First-principles data

With PBE+D3, we obtain for Cd4PbS4Se (No. 119) a calculated lowest direct bandgap of 1.134 eV.
Calculations on titanium nitride fluoride (No. 216) with vdW-DF-C09 yield a calculated lowest direct bandgap of 2.317 eV.
With HSE06@PBE, we obtain for GeO6Si2 (No. 21) (under uniaxial strain of +1% in the [100] direction, other dimensions fixed) a calculated lowest direct bandgap of 6.704 eV.
With HSE06, we obtain for a 2D sheet of ordered Sn0.5Ge0.5O2 (uniaxial Δa/a_0 = -1.6%, with a the shortest lattice vector) a calculated lowest direct bandgap of 4.976 eV.
When CaF2 (Fm-3m) is measured, the smallest direct gap is 12.1 eV (far-UV reflectance). Calculations on PbCl2-type calcium fluoride with PBEsol+D3(BJ) yield a calculated lowest direct bandgap of 7.566 eV.
With HSE06@PBE, we obtain for ordered Ge0.5Si2.5N4 (No. 82) (uniaxially strained by -1.5% along [110]) a calculated lowest direct bandgap of 5.496 eV.
With HSE06@PBE, we obtain for AsBeNa (No. 194) (initial structure: P63mc) a calculated lowest direct bandgap of 2.047 eV.
Calculations on GeHfIn2O7 (No. 8) with HSE06@PBE yield a calculated lowest direct bandgap of 4.137 eV.